SnGe6Si [P3m1] was studied in GFN1-xTB (tight binding), where its volume per atom equals 25.0 Å3/atom.
Within r²SCAN, tetragonal CuInGeSe4 [I-4, tetragonal] (under biaxial strain of +2% in the (001) plane, other dimensions fixed) is found to have a nearest-neighbor distance averaged over all atoms of 2.434 Å, a min. Se–1NN distance of 2.393 Å and a distance from Se to its farthest first-shell neighbor of 2.635 Å.
Within PBEsol, monoclinic SiO2 (silica) [C2/c, monoclinic] (uniaxial strain ε = -1.5% along [010]) is found to have a static dielectric constant κ of 4.1. As measured, unstrained SiO2 (amorphous, silica glass) has a static permittivity of 3.8 (298 K).
tetragonal AgNdO2 [I4_1/amd, tetragonal] was studied in MACE-MPA-0 (machine-learned potential) (remark: without LO-TO splitting), where its highest optical phonon frequency at Γ equals 350 1/cm.
orthorhombic GeC2O6 [C222, orthorhombic] was studied in PBEsol, where its conduction-band effective mass equals 0.77 m_0.
Within r²SCAN+D3(BJ), rhombohedral CuAlTi2O6 [R3, rhombohedral] (ε_biax = +2.4% in the (0001) plane) (remark: doubtful) is found to have an average high-frequency dielectric constant of 8.001 and a mean long-wavelength refractive index of 2.829.
Within LDA, tetragonal GeSi4C5 [I-4m2, tetragonal] is found to have a computed energy gap of 1.34 eV.
rhombohedral TiV2RuO6 [R3, rhombohedral] (ε_biax = +0.5% in the (0001) plane) was studied in PBEsol, where its volume per atom equals 10.0 Å3/atom.
Within r²SCAN+rVV10, NaCl-type tin antimonide is found to have a volume per atom of 28.5 Å3/atom. When it is measured, the volume is 28.79 Å³/atom (diffraction).
GaAlAsSb [P3m1] (+1.2% uniaxial strain along [1-100]) was studied in PET-MAD-S 1.6 (machine-learned potential), where its lowest zone-center optical phonon frequency (negative if imaginary) equals 56.21 1/cm.
trigonal InGaAlAs3 [P3m1, trigonal] was studied in PBEsol, where its crystallographic density Dx equals 4.921 g/cm³, its nearest-neighbor distance averaged over all atoms equals 2.478 Å, its cell length a equals 4.110 Å, its lattice constant c equals 10.06 Å and its average distance from the As site to its 4 nearest neighbors equals 2.518 Å.
Within r²SCAN+SOC, tetragonal MgSn2ZnO4 [P4/nmm, tetragonal] is found to have a computed energy gap of 1.64 eV.
Within PBE+D3(BJ), CuGaF2Cl2 [P4mm] is found to have a crystallographic density Dx of 3.427 g/cm³ and a cell length a of 3.761 Å.
An atomically thin sheet of BiSb3Se4Te2 (+0.8% in-plane biaxial strain) was studied in PBEsol, where its ionization potential (IP) equals 5.68 eV.
Co4B3 [C2/c] (at 7.5 GPa) was studied in PBEsol (remark: doubtful: the average over energy may be far from the value at the Fermi level itself, and can even change the other way), where its D(E) averaged from about 0.4 eV below to about 0.4 eV above EF equals 0.903 states/eV per atom.
orthorhombic CsCdF2I [Pmmm, orthorhombic] (ε_biax = -0.5% in the (001) plane) was studied in PBE+D3(BJ), where its volume per atom equals 27.2 Å3/atom.
Within LDA, hexagonal VN (vanadium nitride) [P6_3/mmc, hexagonal] (ε_biax = -1% in the (0001) plane) is found to have a D(E) averaged from about 0.2 eV below to about 0.2 eV above EF of 0.361 states/eV per atom and a Fermi velocity averaged over the Fermi surface of 2.783 10⁵ m/s.
hexagonal TiRuAs [P-62m, hexagonal] (at 2 gigapascals) was studied in RPBE, where its volume per atom equals 15.3 Å3/atom.
rhombohedral La2NP [R-3m, rhombohedral] was studied in vdW-DF2, where its formation energy from the elements equals -1.59 eV/atom.
Within PBE, hexagonal Zr7Ni6B8 [P6/m, hexagonal] is found to have a formation energy from the elements of -0.66 eV/atom.
A sheet of AuHO2 (+0.75% uniaxial strain along a shortest lattice vector) was studied in PBEsol (remark: doubtful), where its electron affinity (EA) equals 5.17 eV.
cubic Al4Sb3As [P-43m, cubic] was studied in PBE, where its directionally averaged hole effective mass (harmonic mean) equals 0.165 m_0, its modulus of rigidity (Hill average) equals 30.88 GPa, its aggregate Young's modulus Y (VRH) equals 77.56 GPa, its C11 equals 82.07 GPa and its C12 equals 38.43 GPa.
cubic Co (cobalt) [Fd-3m, cubic] was studied in MEAM (force field), where its lowest zone-center optical phonon frequency (negative if imaginary) equals 75.07 1/cm.
trigonal CdHgSe2 [P3m1, trigonal] was studied in Stillinger-Weber (force field), where its modulus of rigidity (Hill average) equals 24.62 GPa, its aggregate Young's modulus Y (VRH) equals 63.88 GPa, its C11 equals 87.36 GPa, its C12 equals 36.97 GPa, its C13 equals 33.32 GPa and its C33 equals 91.04 GPa.